Simulation summary

1. iron carbide (Fe$_3$C) (No. 62): LDA (remark: doubtful) unit-cell edge length b 6.574 Å; vs experimental value: a = 5.084, b = 6.75, c = 4.515 Å (220 K, diffraction, on the paper's own axes)
2. ZnPbSe$_2$ (No. 166): PBE formation energy -0.45 eV atom⁻¹
3. ordered SrZr$_{0.5}$Hf$_{0.5}$O$_3$ (No. 25): SevenNet-l3i5 (machine-learned potential) (remark: without LO-TO splitting) maximum zone-center phonon frequency (no LO-TO splitting) 746 1/cm
4. HfVS4, sheet: PBEsol electronic DOS in a window of about ±0.2 eV centered on the Fermi energy 0.468 states/eV per atom, spin polarisation of the electronic states near the Fermi level 80.15 %, maximum local spin moment 0.962 Bohr magnetons
5. GeSe, sheet, +4.8% uniaxial strain along a shortest lattice vector: HSEsol (remark: doubtful: the k-points may have missed a band edge, or a crossing of bands) calculated band-gap energy 1.01 eV
6. PtPdSi2 (Pmn21), +2.4% biaxial strain in the (100) plane: PW91 electronic DOS in a window of about ±0.2 eV centered on the Fermi energy 0.256 states/eV per atom
7. Zn3HgS2Se2 (Pmm2): r2SCAN calculated E$_g$ (direct) 1.001 eV
8. Hf3ZrS8 (P-42m): PBEsol formation energy -1.38 eV atom⁻¹
9. ordered Cd$_{0.5}$Zn$_{0.5}$Te (No. 156), +1.5% biaxial strain in the (0001) plane: LDA (remark: without LO-TO splitting) maximum zone-center phonon frequency (no LO-TO splitting) 181 1/cm
10. FeLiRbO$_2$ (No. 12): PBE+U volume per atom 15.7 Å³/atom
11. L10 ZnPt, -0.5% biaxial strain in the (001) plane: PBE ε$_⊥$ (normal to the (001) plane) 0.779 %
12. GaYN$_2$ (No. 166): PBEsol conduction-band effective mass 0.40 m_0
13. PdCrOSe (No. 8), +3.38% shear strain between [010] and [100]: LAK net spin moment 0.00 μB/atom
14. lead zirconate (PbZrO$_3$) (No. 38): r2SCAN (remark: doubtful: it includes the strain energy of another functional's geometry) formation energy -2.76 eV atom⁻¹
15. ordered PbTi$_{0.5}$Hf$_{0.5}$O$_3$ (No. 123): revTPSS (remark: doubtful: it includes the strain energy of another functional's geometry) formation energy -2.44 eV atom⁻¹
16. Sn4SeTe3 (P4/mmm), -4.5% biaxial strain in the (001) plane: PET-OMat-S (machine-learned potential) (remark: without LO-TO splitting) maximum zone-center phonon frequency (no LO-TO splitting) 105 1/cm
17. tantalum diselenide (TaSe$_2$) (No. 205): PBEsol volume per atom 21.2 Å³/atom; vs experimental value: TaSe2 (P63/mmc): volume 21.58 Å³/atom (diffraction)
18. LiCs$_2$AsI$_6$ (No. 123), +1% biaxial strain in the (001) plane: PBE electronic DOS in a window of about ±0.2 eV centered on the Fermi energy 0.379 states/eV per atom, ΔE vs. the undeformed cell 1.037 meV/atom, average in-plane stress (tensile positive) 0.315 GPa
19. Cd$_8$Ni$_3$Ir$_3$ (No. 12): r2SCAN electronic DOS in a window of about ±0.4 eV centered on the Fermi energy 0.689 states/eV per atom
20. CuAu-ordered GaAlN2 (P-4m2): PBE (remark: without LO-TO splitting) maximum zone-center phonon frequency (no LO-TO splitting) 671 1/cm
21. TaMoS2Se2 (P3m1), at 3 GPa: PBE+D3(BJ) volume per atom 18.4 Å³/atom
22. Sn$_2$LaKO$_6$ (No. 121): PBEsol volume per atom 13.2 Å³/atom
23. ordered Na$_{0.5}$Li$_{0.5}$MnS$_2$ (No. 6): PBE electronic DOS in a window of about ±0.2 eV centered on the Fermi energy 0.547 states/eV per atom, spin polarisation of the electronic states near the Fermi level 99.99 %, maximum local spin moment 3.741 Bohr magnetons
24. Al$_4$Ga$_2$As$_3$Sb$_3$ (No. 8), +0.75% biaxial strain in the (100) plane: PBEsol unit-cell parameter a 18.01 Å, unit-cell edge length b 4.218 Å, lattice parameter c 8.448 Å, density ρ 4.456 g/cm3, average nearest-neighbor distance ⟨d$_{NN}$⟩ 2.513 Å, shortest Sb–X distance (X in the first shell) 2.611 Å
25. Ba2ZrVO6 (P4/mmm): PBE electronic DOS in a window of about ±0.2 eV centered on the Fermi energy 0.262 states/eV per atom, spin polarisation of the electronic states near the Fermi level 99.50 %, maximum local spin moment 0.947 Bohr magnetons
26. lutetium oxide (Lu$_2$O$_3$) (No. 167): PBEsol density ρ 9.788 g/cm3, average nearest-neighbor distance ⟨d$_{NN}$⟩ 2.178 Å, unit-cell parameter a 5.624 Å, lattice parameter c 14.79 Å, ⟨d$_{NN}$⟩ (Lu site, 6-fold coordination) 2.236 Å; vs experimental value: Lu2O3 (bcc, Ia-3): density 9.42 g/cm³
27. SnC$_7$ (No. 215): r2SCAN incompressibility 279 GPa
28. W$_2$VTa$_3$N$_6$ (No. 25), +1.5% biaxial strain in the (001) plane: PET-OMAD-S (machine-learned potential) ΔE vs. the undeformed cell 9.809 meV/atom, average in-plane stress (tensile positive) 10.29 GPa
29. Ta$_2$LiS$_4$, freestanding sheet: PBEsol workfunction 5.75 eV
30. LiInS (No. 123): PBEsol incompressibility 37 GPa
31. IrAsF (No. 156), at 2 GPa: PBEsol electronic DOS in a window of about ±0.2 eV centered on the Fermi energy 0.968 states/eV per atom, Fermi-surface average of v$_F$ 2.237 10⁵ m/s
32. ScAgBr$_4$ (No. 166): PBE+D3(BJ) formation energy -1.14 eV atom⁻¹